DFT results

## N5 Nb1 Ti4 [C2/m, monoclinic], V_{Ti}⁰ (site 1 of 2), 30-atom supercell
DFT (r2SCAN) results
N(E) within ~0.4 eV of EF: 0.362 states/eV per atom

## Zr3O [R-3c], C substituting for O, 1 in 8
DFT-PBEsol results
remark: doubtful: it includes the strain energy of another functional's geometry
ΔE_sub: 4.10 eV

## Ce1 Te1, (110) slab, thickness: approx. 8 Å
DFT (LDA) results
net magnetic moment μ: 0.64 μB/atom

## C1 Sn1(10-10) surface [P6_3mc, hexagonal], 9.2-Å-thick slab passivated with hydrogen
DFT-PBE results
electron affinity (EA): 2.75 eV

## Si9Ge3N16 [P1]
PBE0@PBE results
computed widest DOS gap near the Fermi level EF: 6.005 eV
computed HOMO-LUMO energy gap ΔEHL: 6.005 eV

## monoclinic GeAs [C2/m], sheet, 1 layer
HSE06@PBE results
computed Eg^dir: 2.227 eV
measured: bulk GeAs (monoclinic layered, C2/m): band gap = 0.8 eV (single crystal, 77 K, scanning tunnelling spectroscopy)

## Mg1 S1 Se4 Zn4(11-20) surface [R3m, rhombohedral], 6.1 Å thick layer
DFT-PBE results
ionization energy: 5.81 eV

## Cd1 Hg1 Te3 Zn1(010) surface [Cm, monoclinic], 6.9 Å thick layer
DFT-PBE results
electron affinity (EA): 3.94 eV